crystal & space group & system & method & remark & highest optical phonon frequency at Γ [1/cm] & measured \\
\hline
FeRh2In & No. 123 & at a pressure of 9 GPa & HSE06 & without LO-TO splitting & 277 & - \\
hexagonal-diamond Ge & - & -1.2% (11-20) biaxial strain & GFN1-xTB (tight binding) & without LO-TO splitting & 238 & unstrained Ge (4-layer polytype, P63/mmc): highest zone-centre phonon 299 cm⁻¹ (powder, Raman) \\